DFT results

crystal & symmetry & method & formation energy per atom [eV atom⁻¹] & measured \\
\hline
In$_{2}$Se$_{3}$ & R3m, No. 160 & r2SCAN+rVV10 & -0.7 & formation enthalpy = -275.8 kJ/mol (recommended value from an assessment of experiments) \\
KNaLa$_{2}$Ag(BO$_{3}$)$_{3}$ & Ima2, No. 46 & r2SCANh & -2.7 & - \\
rock-salt HoSe & - & r2SCAN & -2.0 & - \\
Zr$_{2}$N$_{2}$Te & C2/c, No. 15 & r2SCAN & -1.6 & - \\
Ti$_{4}$MoSi$_{4}$ & P4$_{1}$2$_{1}$2, No. 92 & r2SCAN & -0.8 & - \\
KAgMgSnO$_{4}$ & P2$_{1}$/m, No. 11 & r2SCAN & -1.8 & - \\
CdBeSe2 & I-42d & HSE06 & -0.8 & - \\
Lu$_{3}$ScO$_{6}$ & R$\bar{3}$, No. 148 & r2SCAN & -3.9 & - \\
Hf$_{3}$Ta$_{3}$C$_{5}$ & Cm, No. 8 & r2SCAN & -0.9 & - \\
Pd10InGaAs2 & P4/mmm & r2SCAN & -0.5 & - \\
ZrSn$_{2}$O$_{4}$ & P2$_{1}$/c, No. 14 & r2SCAN+rVV10 & -2.4 & - \\
Ti$_{13}$Mo$_{4}$Pt$_{15}$N$_{6}$ & Pm$\bar{3}$m, No. 221 & r2SCAN & -1.0 & - \\
Ta$_{4}$V$_{2}$Re$_{4}$O$_{29}$ & C2, No. 5 & r2SCAN+rVV10 & -2.3 & - \\
CrB6O12 & R-3 & r2SCAN+rVV10 & -2.2 & - \\
ordered SiTe$_{1.25}$Se$_{0.75}$ & P2$_{1}$/c, No. 14 & r2SCAN & -0.3 & - \\
Ti$_{9}$Ta$_{3}$Sn$_{3}$C$_{8}$As$_{3}$ & Pm, No. 6 & r2SCAN & -0.8 & - \\
Pt$_{2}$TiO$_{6}$ & P4$_{2}$/mnm, No. 136 & r2SCAN & -1.5 & - \\
HoMnO$_{3}$ & Pnma, No. 62 & r2SCAN+U & -3.1 & - \\
Pt$_{3}$Cu$_{4}$Be$_{16}$Ge & P$\bar{4}$3m, No. 215 & r2SCAN & -0.3 & - \\
ordered Ga$_{2}$Al$_{2}$Ge$_{0.5}$Si$_{0.5}$Sb$_{2}$Te & P222, No. 16 & r2SCAN+rVV10 & -0.2 & - \\
NaGdCd$_{10}$O$_{8}$S$_{4}$ & P1, No. 1 & r2SCAN & -1.2 & - \\
Zn$_{4}$Be$_{3}$H$_{4}$Te$_{5}$ & C2, No. 5 & r2SCAN+rVV10 & -0.3 & - \\
CaNi2Al3 & P6/mmm & r2SCAN & -0.5 & - \\
HfSn$_{6}$O$_{8}$ & R$\bar{3}$, No. 148 & r2SCAN & -1.8 & - \\